formula & symmetry & case & experiment & method & remark & result \\
\hline
Sn3Si5 (tin silicide) & P-43m, No. 215 & - & - & PBEsol & - & density 4.121 g/cm³; mean distance to the nearest neighbour 2.468 Å; lattice constant a 5.849 Å; mean distance from the Sn site to its 4 nearest neighbours 2.580 Å \\
GeSi3O8 & C2/m, No. 12 & biaxial ε_∥ = -0.5%, (100) plane & - & PBEsol & - & mean electron effective mass 0.45 electron masses \\
Sn2BiNbO6 (tin bismuth niobium oxide) & P4/mmm, No. 123 & - & - & vdW-DF-C09 & doubtful: it includes the strain energy of another functional's geometry & formation energy -1.54 eV per atom \\
SnGe3Se4 & Cc, No. 9 & - & - & PET-OMat-S (machine-learned potential) & doubtful: it includes the strain energy of another functional's geometry & energy relative to the Pm order -2.438 meV/atom \\
Sc2BN3 & P-3m1, No. 164 & - & - & PBEsol & - & lowest optical phonon at the zone centre (negative if imaginary) -505.7 cm⁻¹ \\
Mg4GeSiO8 & P3m1 & +1.5% biaxial strain in the (10-10) plane & - & PBEsol & - & mean electron effective mass 0.40 electron masses \\
ScTeCl & - & ultrathin sheet, ε_biax = +3% in plane & - & PET-MAD-S 1.6 (machine-learned potential) & - & energy relative to the unstrained cell 12.19 meV/atom; mean in-plane stress, positive in tension 1.368 N/m \\
ZrTiVN3 & P3m1 & - & - & PBEsol & - & density of states within about 0.2 eV of the Fermi level 0.493 states/eV per atom \\
In5Sb4Bi & Imm2 & - & - & PET-OMat-S (machine-learned potential) & - & volume 37.2 Å³ per atom \\
Ta4VN5 (tantalum vanadium nitride) & P-6m2, No. 187 & (0001) biaxial strain, ε_∥ = +1.6%, ε_⊥ = 0 & - & r²SCAN & - & density of states within about 0.2 eV of the Fermi level 0.055 states/eV per atom; energy relative to the unstrained cell 13.72 meV/atom; mean in-plane stress, positive in tension 12.87 GPa \\
rock salt GaN & Fm-3m, No. 225 & - & GaN (F-43m): highest zone-centre phonon = 552 cm⁻¹ & PBE & without LO-TO splitting & highest zone-center phonon frequency 213 cm⁻¹ \\
CSi2 & P3m1, No. 156 & - & - & PBEsol & - & volume 12.3 Å³ per atom \\
Zr2S2SeTe & P3m1, No. 156 & - & - & vdW-DF-cx & - & density of states within about 0.2 eV of the Fermi level 0.192 states/eV per atom \\
FeSi-type MnSi & - & biaxial ε_∥ = +1%, (001) plane & unstrained MnSi (P213): saturation moment per atom = 0.2 μB (magnetization measurement) & PBE & - & net magnetic moment 0.49 μB per atom \\
double perovskite LiLa2RuO6 & - & biaxial ε_∥ = +0.75%, (100) plane & unstrained LiLa2RuO6 (P21/c): volume = 12.20 Å³/atom (diffraction) & PET-OMat-S (machine-learned potential) & not the ground state & volume 12.7 Å³ per atom \\
AlB3N3Sb & P3m1, No. 156 & - & - & PBE+D3(BJ) & - & density 4.830 g/cm³; mean distance to the nearest neighbour 1.759 Å; lattice constant a 2.691 Å; lattice constant c 12.24 Å; mean distance from the Sb site to its first shell of neighbours 2.393 Å \\
fluorite-type SrF2 & - & - & shear modulus = 34.6 GPa (fluorite, single crystal), Young's modulus = 85 GPa (single crystal), C11 = 123.5 GPa (fluorite, single crystal, 300 K, ultrasonic), C12 = 45 GPa (single crystal), C44 = 30.4 GPa (single crystal) & MACE-MPA-0 (machine-learned potential) & - & shear modulus (Hill average) 33.86 GPa; Young's modulus (Hill average) 86.37 GPa; elastic constant C11 118.7 GPa; elastic constant C12 36.70 GPa; elastic constant C44 29.80 GPa \\
MoReTe4 (molybdenum rhenium telluride) & P-6m2, No. 187 & - & - & rVV10 & - & lattice constant a 3.662 Å; lattice constant c 13.86 Å; density 8.174 g/cm³; mean distance to the nearest neighbour 2.753 Å; shortest distance from Mo to its first shell of neighbours 2.777 Å; longest distance from Mo to its first shell of neighbours 2.777 Å \\
SrBaHf2O6 (strontium barium hafnium oxide) & P4/mmm, No. 123 & biaxial ε_∥ = -0.8%, (110) plane & - & PBE & - & volume 14.3 Å³ per atom \\
TaMnSi (tantalum manganese silicide) & P-62m, No. 189 & - & - & r²SCAN+rVV10 & - & net magnetic moment 0.70 μB per atom \\
MgHg3Zn4S8 (magnesium mercury zinc sulfide) & Pm, No. 6 & under uniaxial strain of +0.75% in the [100] direction & - & LDA & - & calculated band gap 0.52 eV \\
TiNb2CN2 & P-6m2, No. 187 & - & - & PBEsol & - & density 7.212 g/cm³; mean distance to the nearest neighbour 2.188 Å; lattice constant a 2.949 Å; lattice constant c 8.365 Å; mean distance from the Nb site to its 6 nearest neighbours 2.222 Å \\
ZnCdGe2O6 & R3, No. 146 & - & - & MACE-MPA-0 (machine-learned potential) & - & elastic constant C44 18.55 GPa; Poisson's ratio (Hill average) 0.307; longitudinal speed of sound in a polycrystal 4.964 km/s; transverse speed of sound in a polycrystal 2.619 km/s; elastic Debye temperature 390.2 K \\
Ga2AsP & Cm, No. 8 & under uniaxial strain of -1% in the [001] direction & - & PET-OMat-S (machine-learned potential) & - & volume 22.1 Å³ per atom \\